Calculated properties

With MS2, we obtain for Hf$_3$Ga (Pm$\bar{3}$n) (remark: doubtful: it includes the strain energy of another functional's geometry) a formation energy of -0.2 eV per atom.
With r2SCAN+D4, we obtain for CsCaP (P4/nmm) (+0.5% biaxial strain in the (001) plane) a static dielectric constant of 12.
Calculations on Cu3Au-type Ni$_3$Sn (+3% biaxial strain in (001), no Poisson relaxation) with DFT (PBEsol) (remark: without LO-TO splitting) yield a highest zone-center phonon of 233 cm⁻¹.
With r2SCAN meta-GGA, we obtain for ordered CsAgZn$_{0.5}$Hg$_{0.5}$Se$_2$ (C222) (remark: doubtful: the cell and its end members may not have kept one structure) an energy of mixing from CsAgHgSe2 and CsAgZnSe2 in the I-4m2 structure of -11.06 meV/atom.
With DFT-LDA, we obtain for La$_6$Ti$_3$O$_2$ (I4/mmm) a calculated band gap of 0.0 eV.
With DFT (PBEsol), we obtain for LuSc$_2$InGaN$_5$ (Imm2) a formation energy of -1.1 eV per atom.
Calculations on ZrSi$_2$O$_6$ (P$\bar{3}$1m) with rigid-ion Morse (force field) yield a bulk modulus of 283 GPa.
With DFT (PBEsol), we obtain for ZrNb$_4$ (R$\bar{3}$m) a bulk modulus of 158 GPa.
Calculations on Ga2AlIn2Sb5 (R3m) with HSE06 hybrid DFT yield an electron effective mass of 0.04 electron masses.
Calculations on Zr$_3$Ir$_6$FeCo$_2$ (C2/m) with DFT (PBEsol) (remark: not the ground state) yield a magnetic moment of 0.2 μB per atom.
With r2SCAN+D4, we obtain for CsCuI$_2$ (P4/nmm) a volume of 38 Å³ per atom.
Calculations on ZrInZn$_2$ (P4/mmm) with r2SCAN meta-GGA yield a calculated band gap of 0.0 eV.
Calculations on LaIrAs (I4$_1$md) with HSE06 hybrid DFT yield a density of states within about 0.2 eV of the Fermi level of 0.410 states/eV per atom.
With r2SCANh, we obtain for chalcopyrite AgAlS2 (I-42d) (at 1 GPa) a calculated smallest direct gap of 3.234 eV. Measurements on AgAlS2 (I-42d) at ambient pressure find a band gap of 3.13 eV (single crystal, room-temperature gap).
Calculations on NbFeP (F$\bar{4}$3m) (in the NbFeAs lattice) with TASK yield a magnetic moment of 0.0 μB per atom.
With r2SCAN meta-GGA, we obtain for SbGa$_2$Al$_3$As$_6$ (P3m1) a density of 4.471 g/cm³, a mean distance to the nearest neighbour of 2.479 Å, a lattice constant a of 4.022 Å, a lattice constant c of 20.99 Å and a mean distance from the Sb site to its 4 nearest neighbours of 2.819 Å.